Calculated properties

Within DFT-HSE06, trifluoramine oxide (R3m, rhombohedral) is found to have a theoretical energy band gap of 7.72 eV.
Within PBEsol, for the best-conducting or the mean polarisation, LiNO3Sc3 (Pm-3m, cubic) (wavelength: 633, thickness: 10) is found to have a lowest plasmon resonance energy (max-conductivity or avg. polarization) of 2.19 eV.
AsIn3P2 (Imm2, orthorhombic) was studied in DFT-r2SCAN, where its mean atomic volume equals 26.6 Å^3/atom.
Within DFT-r2SCAN, NaAg3Sc4S8 (R3m) is found to have a rigidity modulus of 23 GPa and an E-modulus of 61 GPa.
epsilon-Cu3Sn (Pmmn, orthorhombic) was studied in r2SCAN, Reuss's bound at 300 K, where its r2SCAN-calculated K_Reuss at 300 K equals 111.9 GPa. As measured, Cu3Sn (Pmmn) has a bulk modulus of 113.8 GPa (ultrasonic pulse-echo).
Within r2SCAN+U, CuNi3O4(021) surface (Cmmm, orthorhombic) is found to have a γ_surf of 1.13 J/m^2.
Within Boltzmann equation in r2SCAN, ErH6Mn2 (F-43m, cubic) (temperature: 300) is found to have a mean relative phonon linewidth at 300 K (r2SCAN) of 25.0 %.
TiO2 (C2/m) (temperature: 300) was studied in DFT-r2SCAN, where its κ_L along the highest-κ direction at 300 K (r2SCAN, BTE) equals 8.77 W m-1 K-1, its mean κ_lat at 300 K with no phonon–isotope scattering (r2SCAN phonon BTE) equals 5.63 W m-1 K-1, its fractional four-phonon contribution to the inverse lifetime of heat-carrying phonons at 300 K from Boltzmann transport theory at the r2SCAN level equals 7.8 %, its phonon mean free path at 50% cumulative lattice thermal conductivity at 300 K (BTE, r2SCAN) equals 38.4 nm, its BTE-calculated LTC along the a axis at 300 K using r2SCAN equals 4.02 W m-1 K-1 and its phonon thermal conductivity along b at 300 K from r²SCAN Boltzmann transport calculations equals 8.77 W m-1 K-1. In the lab, TiO2 (tetragonal) shows a thermal conductivity of 8.4 W/(m K) (single crystal, in the basal plane, 298 K).
Within DFT-r2SCAN, AlMg6Na3O24P6 (R-3c, rhombohedral) is found to have an ε(0) of 12.9.
Li3MgNiO2F3 (I4mm) was studied in DFT-r2SCAN, where its bulk modulus B equals 116 GPa.
C2CaHf3MgO3 (R3m, rhombohedral) was studied in DFT-r2SCAN, where its rigidity modulus equals 118 GPa and its E-modulus equals 292 GPa.
FePd4 (I4/m, tetragonal) was studied in DFT-r2SCAN, where its crystallographic density D_x equals 11.01 g/cm^3, its energy above the convex hull of competing phases equals 26 meV atom⁻¹, its crystal binding energy relative to isolated atoms equals 4.34 eV atom⁻¹ and its electronic DOS g(E_F) equals 0.82 per eV per atom.
Within DFT-r2SCAN, CrZrV2O6 (R3) (temperature: 300) (remark: without scattering by spins) is found to have a κ_L along the highest-κ direction at 300 K (r2SCAN, BTE) of 15.95 W m-1 K-1, a mean κ_lat at 300 K with no phonon–isotope scattering (r2SCAN phonon BTE) of 15.87 W m-1 K-1, a BTE-calculated LTC along the a axis at 300 K using r2SCAN of 15.56 W m-1 K-1, a phonon thermal conductivity along b at 300 K from r²SCAN Boltzmann transport calculations of 15.56 W m-1 K-1 and a lattice thermal conductivity along the c axis at 300 K (BTE, r2SCAN) of 15.95 W m-1 K-1.
Tl4Pb2Bi (Immm) was studied in DFT-r2SCAN, where its magnetization M equals 0.00 μB per atom.
Al5CrCu2Mn4Si6 (P4mm, tetragonal) (gap: HSE06) was studied in r2SCAN, with independent particles, where its thickness giving an optical density (OD) of 3 at a wavelength of 193 nm equals 35 nm, its refractive index n of the film at 193 nm equals 1.97 and its imaginary part of the film's refractive index at 193 nm equals 2.99.
Within DFT-r2SCAN, N4Nb2ScZr (R-3m, rhombohedral) is found to have a theoretical energy band gap of 0.00 eV.
Within the bands' velocities (r2SCAN, with PBEsol's spin-orbit correction), Sc2PtZn (Fm-3m) (spin-orbit: if heavy) is found to have a r2SCAN plasma frequency of 4.14 eV.
Within r2SCAN+rVV10, GaSbSe (Pnma, orthorhombic) is found to have a magnetization M of 0.00 μB per atom.
AlSbTe (Pnma, orthorhombic) was studied in rev-vdW-DF2, where its mean atomic volume equals 31.5 Å^3/atom.
Within r2SCAN+rVV10, (NO)F·3HF (Cc) is found to have a mean atomic volume of 10.0 Å^3/atom.
Hg9Po4Se5 (I-4m2, tetragonal) was studied in r2SCAN+rVV10, where its E_form equals -0.12 eV atom⁻¹.
Al9C16Zr10 (P63/mmc, hexagonal) (gap: HSE06) was studied in Meep, on r2SCAN, where its two-pitch best-focus delta of the mask equals 5.5 nm and its dense-line contrast of the mask equals 98.0 %.
Within G0W0@r2SCAN, C4Ta3Ti (Pm-3m, cubic) is found to have a τ_e at 2 eV (G₀W₀) of 8.7 fs, a G0W0 electron inelastic mean free path at 2 eV of 3.9 nm, a G0W0 electron inelastic mean free path at 5 eV of 1.5 nm, a τ_h at 2 eV (G₀W₀) of 14.0 fs and a G0W0 hole inelastic mean free path at 2 eV of 10.1 nm.
Within r2SCAN+U+rVV10, AlCuF5 (C2/c, monoclinic) is found to have a magnetization M of 0.00 μB per atom.
Within DFT-r2SCAN, B2CSc2(01-15) surface (R-3m, rhombohedral) is found to have a γ_surf of 1.70 J/m^2.
Within r2SCAN with independent particles and G0W0's gap, where absorption reaches 1 per μm, alpha-PbO2-type tin dioxide is found to have a photon energy at which the absorption coefficient reaches 1 μm⁻¹ of 3.73 eV.
B2O10SiV2 (C2, monoclinic) (temperature: 300) was studied in r2SCAN+U, where its κ_ph ∥ c (300 K, BTE, r2SCAN with Hubbard U) equals 3.70 W m-1 K-1.
Within DFT-r2SCAN, Ga12K4P6Sb4Zn (I-43m, cubic) is found to have a mean atomic volume of 23.4 Å^3/atom.
Within Ziman's formula (on r2SCAN's electron-phonon coupling, with PBEsol's spin-orbit correction), platinum dibismuthide (P31m, trigonal) is found to have a relative increase in electron-phonon resistivity with temperature at 300 K in r²SCAN (spin-orbit correction included, if any) of 0.340 % per K.
Within r2SCAN+rVV10, InO3Sb (Pnma, orthorhombic) is found to have a bulk modulus B of 130 GPa.
Within anisotropic Eliashberg theory in PBEsol, In3S4 (Fd-3m) is found to have a superconducting critical temperature T_c (anisotropic Migdal–Eliashberg) of 10.1 K.
Ba2Ir2O9Sr(0001) surface (P63/mmc, hexagonal) was studied in DFT-r2SCAN, where its γ_surf equals 0.48 J/m^2.